First-principles data

Task: estimate the optB88-vdW result for tetragonal FeTe in P4/nmm.
Answer: volume 22.9 A^3/atom
Experiment gives FeTe (P63/mmc) a volume of 17.67 Å³/atom (diffraction).

Task: estimate the PBE result for L12 Mn3Ir.
Answer: volume 12.5 A^3/atom

Q: What does evGW0 give for LBO (LiB3O5) in #33 (geometry: r2SCAN)?
A: The calculated min. direct gap is 10.36 eV.
Experiment gives it a band gap of 7.75 eV (298 K, direct).

Task: estimate the vdW-DF2 result for ZnSO4·7H2O in #19.
Answer: lattice parameter a 6.845 angstrom, b-axis length 12.085 angstrom and unit-cell edge length c 12.265 angstrom

Task: estimate the PBE+D3 result for LiMnPO4 in #62 (remark: D3 may have made this false; of the electrons alone, at long wavelengths).
Answer: refractive index (RI) 1.82 and Δn 0.0509
In experiments on it, the refractive index is 1.673 (lithiophilite, olivine type, at 589 nm, middle principal value, natural mineral) and the size of the birefringence is 0.01 (lithiophilite, single crystal, at 589 nm).

Q: What does PBE0 give for FeSiO3 in #61?
A: The calculated min. direct gap is 4.05 eV.

Task: estimate the BLYP result for CuHg(SeO3)2 in #14 (remark: it relaxed far from the starting structure).
Answer: Cu spin moment 0.57 μB

Task: estimate the PBE result for K2Mo3O10 in C2/c.
Answer: clamped-ion dielectric permittivity ε(∞) 3.09